Calculated properties

compound; space group; expt.; theory; result
xenotime-type lutetium phosphate; -; shear modulus 73.3 GPa (Hill average of elastic constants measured by Brillouin scattering), Young's modulus 192.1 GPa (Hill average of elastic constants measured by Brillouin scattering), Poisson's ratio 0.31 (Hill average of elastic constants measured by Brillouin scattering), C11 320 GPa (Brillouin scattering), C12 36 GPa (Brillouin scattering), C13 115 GPa (Brillouin scattering); HSE06+D3; "isotropic shear modulus 75.9 GPa; isotropic Young's modulus 197 GPa; isotropic Poisson's ratio 0.301; elastic constant C11 315 GPa; elastic constant C12 32.6 GPa; elastic constant C13 107 GPa"
B1 barium oxide; -; shear modulus 36.7 GPa, Poisson's ratio 0.282 (rock salt, 280 K, adiabatic, Hill average of single-crystal constants, ultrasonic pulse), C11 126.14 GPa (rock salt, 298 K), C12 50 GPa (experimental value quoted from Madelung's handbook); r2SCAN+rVV10; "isotropic shear modulus 38.2 GPa; isotropic Young's modulus 98.7 GPa; isotropic Poisson's ratio 0.292; elastic constant C11 141 GPa; elastic constant C12 48.3 GPa; elastic constant C13 48.3 GPa"
scheelite-type hafnium germanate; -; -; r2SCAN+D3; "isotropic shear modulus 106 GPa; isotropic Young's modulus 278 GPa; isotropic Poisson's ratio 0.309; elastic constant C11 449 GPa; elastic constant C12 185 GPa; elastic constant C13 147 GPa"
magnesium chromite; Cmcm; -; rVV10; "isotropic shear modulus 91.4 GPa; isotropic Young's modulus 236 GPa; isotropic Poisson's ratio 0.290; elastic constant C11 336 GPa; elastic constant C12 125 GPa; elastic constant C13 79.1 GPa"
otavite (cadmium carbonate); R-3c; -; DFT-PBE; "isotropic shear modulus 31.7 GPa; isotropic Young's modulus 85.0 GPa; isotropic Poisson's ratio 0.341; elastic constant C11 163 GPa; elastic constant C12 83.7 GPa; elastic constant C13 65.2 GPa"
titanium tin carbide MAX phase; -; shear modulus 83.9 GPa, Young's modulus 207.4 GPa, Poisson's ratio 0.24; OFR2; "isotropic shear modulus 99.3 GPa; isotropic Young's modulus 243 GPa; isotropic Poisson's ratio 0.226; elastic constant C11 278 GPa; elastic constant C12 87.3 GPa; elastic constant C13 79.7 GPa"
fluorite-type strontium fluoride; -; shear modulus 34.9 GPa (260 K, Hill average of single-crystal elastic constants), Young's modulus 89 GPa, Poisson's ratio 0.29, C11 124.6 GPa (single crystal, 300 K), C12 45 GPa; DFT-PBE; "isotropic shear modulus 31.7 GPa; isotropic Young's modulus 81.8 GPa; isotropic Poisson's ratio 0.289; elastic constant C11 116 GPa; elastic constant C12 39.1 GPa; elastic constant C13 39.1 GPa"
Ta4AlC3 MAX phase; -; shear modulus 132 GPa (β, 413 MAX phase), Young's modulus 324 GPa, Poisson's ratio 0.23 (β); LAK; "isotropic shear modulus 157 GPa; isotropic Young's modulus 390 GPa; isotropic Poisson's ratio 0.239; elastic constant C11 485 GPa; elastic constant C12 141 GPa; elastic constant C13 136 GPa"
cubic cadmium sulfide; F-43m; "CdS (P63mc): Young's modulus 45 GPa; CdS (hexagonal, P63mc): shear modulus 15 GPa (293 K, polycrystal average from single-crystal data), Poisson's ratio 0.38 (polycrystal, 293 K)"; HSEsol; "isotropic shear modulus 19.0 GPa; isotropic Young's modulus 52.0 GPa; isotropic Poisson's ratio 0.367; elastic constant C11 79.2 GPa; elastic constant C12 58.1 GPa; elastic constant C13 58.1 GPa"
B3 beryllium telluride; -; BeTe (F-43m): C11 89 GPa (film, Raman frequencies of folded acoustic phonons); DFT-r2SCAN; "isotropic shear modulus 42.4 GPa; elastic constant C11 100 GPa; elastic constant C12 38.1 GPa; elastic constant C13 38.1 GPa; elastic constant C33 100 GPa; elastic constant C44 52.0 GPa"
Tl; P63/mmc; shear modulus 2.8 GPa (hexagonal), Young's modulus 7.94 GPa (polycrystal, 298 K), Poisson's ratio 0.45 (α-Tl, hcp), C11 40.8 GPa (hexagonal, single crystal, 298 K, adiabatic), C12 35.4 GPa (hexagonal, single crystal, 298 K, adiabatic), C13 29.9 GPa (α-Tl, hcp); MS2; "isotropic shear modulus 6.70 GPa; isotropic Young's modulus 19.0 GPa; isotropic Poisson's ratio 0.416; elastic constant C11 43.5 GPa; elastic constant C12 35.7 GPa; elastic constant C13 30.4 GPa"
bcc Fe; Im-3m; shear modulus 83 GPa (298 K), Young's modulus 211.4 GPa (bcc), Poisson's ratio 0.29 (α, bcc), C11 237 GPa (α, single crystal), C12 140 GPa (α, 298 K); DFT-r2SCAN; "isotropic shear modulus 66.5 GPa; isotropic Young's modulus 177 GPa; isotropic Poisson's ratio 0.333; elastic constant C11 226 GPa; elastic constant C12 153 GPa; elastic constant C13 153 GPa"
hexagonal magnesium diboride; -; shear modulus 115.3 GPa (ceramic, resonant ultrasound spectroscopy), Young's modulus 272.5 GPa (ceramic, resonant ultrasound spectroscopy), Poisson's ratio 0.183 (ceramic, resonant ultrasound spectroscopy); DFT-PBE; "isotropic shear modulus 118 GPa; isotropic Young's modulus 280 GPa; isotropic Poisson's ratio 0.184; elastic constant C11 423 GPa; elastic constant C12 59.8 GPa; elastic constant C13 35.1 GPa"
NaCl-type strontium oxide; -; shear modulus 60.7 GPa (240 K, Hill average of single-crystal elastic constants), Young's modulus 143 GPa (cubic, polycrystal, 293 K, isotropic average from single-crystal data), Poisson's ratio 0.235 (isotropic average of measured elastic constants), C11 160.1 GPa (cubic, single crystal, 300 K), C12 42.5 GPa (single crystal, 240 K); BEEF-vdW; "isotropic shear modulus 54.8 GPa; isotropic Young's modulus 134 GPa; isotropic Poisson's ratio 0.224; elastic constant C11 156 GPa; elastic constant C12 43.6 GPa; elastic constant C13 43.6 GPa"
dimorphite (tetraarsenic trisulfide); -; -; HSE06+D3; "isotropic shear modulus 8.35 GPa; isotropic Young's modulus 20.7 GPa; isotropic Poisson's ratio 0.242; elastic constant C11 24.1 GPa; elastic constant C12 9.2 GPa; elastic constant C13 8.4 GPa"
villiaumite (sodium fluoride); -; shear modulus 31 GPa (rocksalt), Young's modulus 76 GPa, Poisson's ratio 0.236 (isotropic average of measured elastic constants), C11 97 GPa (295 K), C12 24.2 GPa (cubic, single crystal, 298 K); OFR2; "isotropic shear modulus 35.7 GPa; isotropic Young's modulus 87.6 GPa; isotropic Poisson's ratio 0.228; elastic constant C11 119 GPa; elastic constant C12 21.2 GPa; elastic constant C13 21.2 GPa"
BeAl2O4; Pnma; shear modulus 158.58 GPa (olivine, 298 K, Hill average from single-crystal constants, ultrasonic pulse), Young's modulus 446 GPa, Poisson's ratio 0.3; revTPSS; "isotropic shear modulus 152 GPa; isotropic Young's modulus 372 GPa; isotropic Poisson's ratio 0.221; elastic constant C11 418 GPa; elastic constant C12 120 GPa; elastic constant C13 105 GPa"
galenobismutite (PbBi2S4); -; -; vdW-DF-cx; "isotropic shear modulus 28.3 GPa; isotropic Young's modulus 72.8 GPa; isotropic Poisson's ratio 0.288; elastic constant C11 88.9 GPa; elastic constant C12 38.2 GPa; elastic constant C13 35.2 GPa"
niobium triselenide; P2_1/m; Young's modulus 250 GPa (298 K, along chain axis, vibrating reed); rev-vdW-DF2; "isotropic shear modulus 25.6 GPa; isotropic Young's modulus 64.7 GPa; isotropic Poisson's ratio 0.262; elastic constant C11 55.4 GPa; elastic constant C12 19.0 GPa; elastic constant C13 28.4 GPa"
ZrSiO4; I41/amd; shear modulus 109.3 GPa (single crystal, 295 K, Voigt-Reuss-Hill average of measured adiabatic elastic constants), Young's modulus 207 GPa (zircon, ceramic, 5-15% porosity), Poisson's ratio 0.25 (zircon, 298 K), C11 424.3 GPa (zircon, single crystal, 298 K, nonmetamict), C12 70.3 GPa (zircon), C13 149 GPa (zircon, single crystal, 298 K, nonmetamict); HSEsol; "isotropic shear modulus 111 GPa; isotropic Young's modulus 288 GPa; isotropic Poisson's ratio 0.300; elastic constant C11 442 GPa; elastic constant C12 72.6 GPa; elastic constant C13 162 GPa"
cubic BaTiO3; Pm-3m; "Young's modulus 120 GPa (cubic, ceramic, above Tc), C11 214 GPa (cubic), C12 140 GPa (cubic); BaTiO3 (P4mm): Poisson's ratio 0.3 (ceramic, approximate value); BaTiO3 (tetragonal, P4mm): shear modulus 67 GPa (polycrystal, 293 K)"; DFT-PBEsol; "isotropic shear modulus 117 GPa; isotropic Young's modulus 288 GPa; isotropic Poisson's ratio 0.234; elastic constant C11 319 GPa; elastic constant C12 111 GPa; elastic constant C13 111 GPa"
chromium germanium carbide MAX phase; -; shear modulus 80 GPa (211 MAX phase), Young's modulus 245 GPa, Poisson's ratio 0.29 (ultrasound); HSE06+D3; "isotropic shear modulus 105 GPa; isotropic Young's modulus 250 GPa; isotropic Poisson's ratio 0.195; elastic constant C11 286 GPa; elastic constant C12 105 GPa; elastic constant C13 55.1 GPa"
CuSiO3·H2O; R-3; -; DFT (LDA); "isotropic shear modulus 43.3 GPa; isotropic Young's modulus 113 GPa; isotropic Poisson's ratio 0.311; elastic constant C11 161 GPa; elastic constant C12 75.1 GPa; elastic constant C13 61.8 GPa"
xenotime thulium phosphate; -; Young's modulus 162 GPa (polycrystal, 98% dense), Poisson's ratio 0.303 (polycrystal, 98% dense); revPBE+D3; "isotropic shear modulus 69.7 GPa; isotropic Young's modulus 181 GPa; isotropic Poisson's ratio 0.301; elastic constant C11 291 GPa; elastic constant C12 29.4 GPa; elastic constant C13 98.8 GPa"